Calculated properties

Crystal; Space group; Functional; Result; lab value
Y₁₀Rh₃Pd₂₇; I4/m; DFT-PBEsol; "shear modulus 64 GPa; Young's modulus 167 GPa"; -
Zn₄Fe₂O₇; P2₁/m; r2SCAN+U; "mean surface energy of the equilibrium shape 0.36 J/m²; share of the equilibrium shape on its main form of face 28 %; flatness of the equilibrium shape 1.1; elongation of the equilibrium shape 2.78; formation energy of a 5 nm particle -1.459 eV per atom"; -
ZrPt₅Al; C2/m; DFT-PBEsol; theoretical band gap 0.00 eV; -
K₂Zn₅Te₆; P4̄m2; DFT-HSE06; theoretical least direct gap 1.90 eV; -
La₁₂Nb₄O₂₇Se; P1; DFT-r2SCAN; bulk modulus 105 GPa; -
Na₆Ba₂SrTe₆; P3̄m1; r2SCAN+rVV10; theoretical least direct gap 2.78 eV; -
RbRhGe; P4/nmm; DFT-r2SCAN; "shear modulus 7 GPa; Young's modulus 18 GPa"; -
defect chalcopyrite CdAl2Se4; I-4; r2SCAN+rVV10; volume 25.5 Å³/atom; volume 25.20 Å³/atom (diffraction)
Mo₂ReIr₂B₃; P3m1; DFT-r2SCAN; theoretical band gap 0.00 eV; -
Rh3GaAs2; P21/m; r2SCAN+rVV10; "shear modulus 68 GPa; Young's modulus 180 GPa"; -
BaCa(CO3)2; P21/m; r2SCAN+U, at the ground state's structure; estimated depth of Ce³⁺'s 5d level below the conduction band 1.70 eV; -
ScFe₃Si₂; P6/mmm; DFT-r2SCAN; volume 13.4 Å³/atom; -